Cd3 Hg4 S4 Se3 (R3m) / SevenNet-l3i5+D3(BJ) (machine-learned potential) / G_VRH: 12.12 GPa / Hill-averaged Young's modulus: 33.79 GPa / C11: 73.52 GPa / C12: 45.04 GPa / C13: 40.78 GPa / C33: 77.45 GPa
Si5 Sn1 (I-4m2), on the lattice of GeSi5 / PET-OMat-S (machine-learned potential) / G_VRH: 45.80 GPa / Hill-averaged Young's modulus: 120.0 GPa / C11: 174.7 GPa / C12: 57.88 GPa / C13: 83.17 GPa / C33: 146.0 GPa
WZ InAs / r2SCAN / G_VRH: 28.67 GPa / Hill-averaged Young's modulus: 73.94 GPa / C11: 100.6 GPa / C12: 42.97 GPa / C13: 30.74 GPa; vs lab value: InAs (F-43m): shear modulus = 30.5 GPa (isotropic average), Young's modulus = 74 GPa
Cu1 F2 Na1 (P4/mmm) / PET-MAD-S 1.6 (machine-learned potential) / G_VRH: 16.81 GPa / Hill-averaged Young's modulus: 46.86 GPa / C11: 84.61 GPa / C12: 74.15 GPa / C13: 55.51 GPa / C33: 127.5 GPa
Cr1 Mo6 N8 W1 (Pm) / PET-OMat-S (machine-learned potential) / G_VRH: 192.2 GPa / Hill-averaged Young's modulus: 486.6 GPa
Fe5 Mn3 (Im-3m) / MEAM (force field) / G_VRH: 77.89 GPa / Hill-averaged Young's modulus: 201.0 GPa / C11: 221.2 GPa / C12: 129.2 GPa / C44: 110.9 GPa
chalcopyrite CuGaTe2 (I-42d) / WC / G_VRH: 25.63 GPa / Hill-averaged Young's modulus: 66.64 GPa / C11: 76.58 GPa / C12: 43.83 GPa / C13: 45.11 GPa; vs lab value: Young's modulus = 60.4 GPa (chalcopyrite, ultrasound)
Ag1 Cl6 Li5 (C2/m) / PET-OMAD-S+D3(BJ) (machine-learned potential) / G_VRH: 22.25 GPa / Hill-averaged Young's modulus: 56.90 GPa
As2 Mg1 O6 (P42/mnm) / MACE-MPA-0 (machine-learned potential) / G_VRH: 111.8 GPa / Hill-averaged Young's modulus: 276.5 GPa / C11: 245.7 GPa / C12: 119.0 GPa / C13: 119.1 GPa / C33: 401.9 GPa
ordered Si0.5Ge0.5 (R-3m) / GFN1-xTB (tight binding) / G_VRH: 40.04 GPa / Hill-averaged Young's modulus: 102.6 GPa / C11: 136.9 GPa / C12: 53.18 GPa / C13: 44.99 GPa / C33: 144.0 GPa
Al1 Cd2 Pd1 (Pm) / MACE-MPA-0 (machine-learned potential) / G_VRH: 20.50 GPa / Hill-averaged Young's modulus: 54.77 GPa / Poisson's ratio (Hill): 0.336 / longitudinal acoustic velocity (polycrystalline average): 3.284 km/s / transverse wave speed c_T in a polycrystalline solid: 1.633 km/s / Debye temperature from elastic wave velocities: 203.2 K
Co5 Fe4 Pt1 (Cmmm) / EAM (force field) / G_VRH: 67.89 GPa / Hill-averaged Young's modulus: 182.7 GPa
YAlN2 (P3m1) / PET-OMat-S (machine-learned potential) / G_VRH: 44.30 GPa / Hill-averaged Young's modulus: 119.4 GPa / C11: 197.3 GPa / C12: 82.36 GPa / C13: 103.8 GPa / C33: 205.2 GPa
rocksalt NbC / SevenNet-0 (machine-learned potential) / G_VRH: 135.7 GPa / Hill-averaged Young's modulus: 353.1 GPa / C11: 591.2 GPa / C12: 147.6 GPa / C44: 96.62 GPa / Poisson's ratio (Hill): 0.301; vs lab value: shear modulus = 198 GPa (room-temperature experiment of Brown et al. 1966), Young's modulus = 580 GPa, C11 = 620 GPa (rock salt, single crystal), C12 = 200 GPa (rock salt, single crystal), C44 = 150 GPa (rock salt, single crystal), Poisson's ratio = 0.22 (experiment of Brown et al. 1966)
N5 Sc3 Y2 (I4/mmm) / PET-OMAD-S (machine-learned potential) / G_VRH: 143.2 GPa / Hill-averaged Young's modulus: 339.3 GPa / C11: 377.4 GPa / C12: 83.56 GPa / C13: 77.70 GPa / C33: 381.4 GPa
ordered W0.5Mo0.5RuCo2 (Amm2) / PET-OMat-S (machine-learned potential) / G_VRH: 131.7 GPa / Hill-averaged Young's modulus: 337.1 GPa / Poisson's ratio (Hill): 0.280 / longitudinal acoustic velocity (polycrystalline average): 5.998 km/s / transverse wave speed c_T in a polycrystalline solid: 3.318 km/s / Debye temperature from elastic wave velocities: 474.8 K
Pt (Fm-3m) / CHGNet 0.3.0 (machine-learned potential) / G_VRH: 27.35 GPa / Hill-averaged Young's modulus: 79.01 GPa / C11: 256.3 GPa / C12: 226.6 GPa / C44: 41.16 GPa / Poisson's ratio (Hill): 0.444; vs lab value: shear modulus = 61 GPa (polycrystal, 291 K, pure, cast), Young's modulus = 170 GPa (fcc), C11 = 347 GPa (fcc), C12 = 250.7 GPa (fcc, 298 K), C44 = 76.5 GPa (single crystal, 300 K), Poisson's ratio = 0.39 (fcc, 293 K)
GaAl2BSb4 (Pmm2) / PBEsol / G_VRH: 32.42 GPa / Hill-averaged Young's modulus: 82.62 GPa / Poisson's ratio (Hill): 0.274 / H_V (empirical estimate): 4.895 GPa / longitudinal acoustic velocity (polycrystalline average): 4.589 km/s / transverse wave speed c_T in a polycrystalline solid: 2.559 km/s
Al5 Mo3 (P4/mmm) / EAM (force field) / G_VRH: 23.03 GPa / Hill-averaged Young's modulus: 62.13 GPa / C11: 97.82 GPa / C12: 80.02 GPa / C13: 53.38 GPa / C33: 72.07 GPa
ordered Sn0.25Si0.75 (P-4m2) / SevenNet-l3i5 (machine-learned potential) / G_VRH: 33.19 GPa / Hill-averaged Young's modulus: 84.43 GPa / C11: 113.0 GPa / C12: 34.58 GPa / C13: 42.59 GPa / C33: 90.80 GPa
Al2 Co4 Nb1 Ti1 (Pmm2) / PET-OMat-S (machine-learned potential) / G_VRH: 66.94 GPa / Hill-averaged Young's modulus: 176.8 GPa
Hg3 S1 Se5 Zn3 (P3m1) / Stillinger-Weber (force field) / G_VRH: 24.49 GPa / Hill-averaged Young's modulus: 65.08 GPa / C11: 100.5 GPa / C12: 48.94 GPa / C13: 42.80 GPa / C33: 100.6 GPa
Al1 As6 Ga5 (R3) / GFN1-xTB (tight binding) / G_VRH: 29.21 GPa / Hill-averaged Young's modulus: 74.44 GPa / C11: 98.60 GPa / C12: 38.47 GPa / C13: 25.68 GPa / C33: 117.7 GPa
CuAu-ordered InGaSb2 (P-4m2) / PBE (remark: doubtful: the k-mesh, or the interpolation on it, may be too coarse) / G_VRH: 19.73 GPa / Hill-averaged Young's modulus: 50.86 GPa / Poisson's ratio (Hill): 0.289 / H_V (empirical estimate): 2.979 GPa / longitudinal acoustic velocity (polycrystalline average): 3.526 km/s / transverse wave speed c_T in a polycrystalline solid: 1.920 km/s